First-principles data

| Compound | Symmetry | Case | expt. | Functional | Remark | Result |
|---|---|---|---|---|---|---|
| In3NAsSb | P1 | - | - | r²SCAN+rVV10 | - | density of states within about 0.4 eV of the Fermi level 0.120 states/eV per atom |
| Ge5SiN8 | I-4 | - | - | DFT (r2SCAN) | - | lattice constant a 6.770 Å; lattice constant c 6.713 Å |
| MnVN2 | R-3m | (11-20) surface, 7.2 Å film | - | SevenNet-l3i5 (machine-learned potential) | - | surface energy 1.46 J/m² |
| Mn2FeSn | Ama2 | (100) surface, 6.3 Å film | - | DFT-PBEsol | doubtful | density of states within about 0.2 eV of the Fermi level 1.017 states/eV per atom; spin polarisation near the Fermi level -26.09 % |
| ScNbCo2Sb2 | R3m | (11-20) slab, 4.2 Å thick | - | DFT-PBE | - | ionization energy 3.93 eV |
| PtCuO2 | Pmna | (110) surface, 8.2 Å film | - | DFT-PBE | - | computed band gap 0.00 eV |
| Cs2IBr | I4/mmm | Te at the Br position, doped at 1 in 8, biaxially strained by -0.8% in the (001) plane | - | PBE+D3 | doubtful: it includes the strain energy of another functional's geometry | substitution energy 3.52 eV |
| Ru4Cu3Al3 | C2/m | - | - | DFT (r2SCAN) | - | density of states within about 0.2 eV of the Fermi level 0.719 states/eV per atom |
| scandium aluminate | R3c | - | - | DFT (LDA) | - | computed widest gap near the Fermi level 4.601 eV; computed gap between filled and empty levels 4.601 eV |
| SnMoS4 | P-6m2 | - | - | DFT (LDA) | - | elastic constant C11 200.2 GPa; elastic constant C12 61.49 GPa; elastic constant C13 15.37 GPa; elastic constant C33 60.94 GPa; elastic constant C44 -26.45 GPa |
| AlN | - | neutral N vacancy in a sheet, 32-atom cell, N-rich | - | optB88-vdW | doubtful: it includes the strain energy of another functional's geometry | formation energy 5.34 eV |
| ScSbSeTe2 | R3m | freestanding sheet, 1-layer-thick film | - | DFT (LDA) | doubtful: it includes the strain energy of another functional's geometry | formation energy -0.72 eV per atom |
| TaMoS3Se | P3m1 | I at the S position (site 1 of 3), 1-in-12 replacement | - | DFT (LDA) | doubtful: it includes the strain energy of another functional's geometry | substitution energy 0.30 eV |
| cadmium telluride | - | - | shear modulus = 14.2 GPa, Young's modulus = 36.5 GPa (polycrystal, 298 K, hot-pressed), C11 = 53.51 GPa (zincblende, 298 K), C12 = 37.4 GPa (single crystal, 300 K), C44 = 20.2 GPa (at room temperature, on a single crystal), Poisson's ratio = 0.41 (zincblende) | DFT-PBEsol | - | shear modulus (Hill average) 13.89 GPa; Young's modulus (Hill average) 37.49 GPa; elastic constant C11 52.61 GPa; elastic constant C12 35.93 GPa; elastic constant C44 19.55 GPa; Poisson's ratio (Hill average) 0.349 |
| ZrS | P4/nmm | (110) surface, 5.1 Å film | - | SevenNet-0 (machine-learned potential) | - | surface energy 0.38 J/m² |
| Ti4Nb3Al9 | P4/mmm | Mg at the Ti position (site 3 of 3), 1-in-8 replacement | - | DFT-PBEsol | - | substitution energy 1.13 eV |
| Al2NP | R3m | (11-20) slab, 10.3 Å thick | - | DFT-PBEsol | - | surface energy 0.42 J/m² |
| Janus PtSSe | P3m1 | - | - | rev-vdW-DF2 | doubtful | density of states within about 0.2 eV of the Fermi level 0.115 states/eV per atom |
| rocksalt zirconium nitride | - | (001) slab, 4.6 Å thick | - | DFT (r2SCAN) | - | surface energy 1.59 J/m² |
| hexagonal sodium bismuthide | P6_3/mmc | - | - | DFT-PBEsol | - | volume 29.0 Å³ per atom |
| Sn2Ge3Si3 | Cm | As at the Sn position (next to 2 Ge, 1 Si and 1 Sn), dopant: As, 25% | - | DFT-PBEsol | - | lattice constant a 13.33 Å; lattice constant b 4.049 Å; lattice constant c 7.143 Å; mean distance from the doped site to its 4 nearest neighbours 2.573 Å; change in volume per atom -1.967 % |
| B1 titanium carbide | - | - | volume = 10.13 Å³/atom (diffraction) | PET-OMAD-S (machine-learned potential) | - | volume 9.9 Å³ per atom |
| zincblende aluminum phosphide | - | - | band gap = 2.45 eV (300 K) | hybrid DFT (HSE06) | - | computed band gap 2.31 eV |
| NbVO5 | Pmn21 | (100) surface, 3.7 Å film | - | LAK | - | ionization energy 7.43 eV |
| Pb3SSeTe | P3m1 | (11-20) slab, 8.9 Å thick | - | HSE06@PBE | - | electron affinity 3.44 eV |
| Hf2Ta3NbC6 | P2/m | Pb at the Ta position (site 1 of 2), 1-in-6 replacement | - | PET-OMat-S (machine-learned potential) | - | substitution energy 7.59 eV |
| carbon | R-3m | freestanding sheet, N = 2 layers | C (graphene, P63/mmc): work function = 4.39 eV (monolayer, threshold X-PEEM) | rVV10 | doubtful | work function 4.33 eV |
| Ni3Fe | Pmmn | (100) slab, 6.1 Å thick | - | DFT-PBE | - | mean distance to the nearest neighbour 2.462 Å; distance between the film's outermost nuclei 4.062 Å; shortest distance between two atoms 2.457 Å |
| hexagonal diamond Sn | P63/mmc | (0001) surface, 15.1 Å film, hydrogen-capped | bulk Sn (α, Fd-3m): band gap = 0.0 eV (300 K) | DFT-PBEsol | doubtful: the gap is so narrow that the bands may be crossed or inverted | computed smallest direct gap 0.058 eV |
| tantalum disilicide | P3_112 | Ni at the Si position, 1-in-18 replacement | - | MACE-MPA-0 (machine-learned potential) | - | substitution energy 0.40 eV |
| Ge2BiGaTe5 | P3m1 | - | - | r²SCAN+rVV10 | - | lattice constant a 4.160 Å; lattice constant c 17.45 Å |
| Co2Ni2As3P | Pmm2 | - | - | DFT (LDA) | - | volume 12.8 Å³ per atom |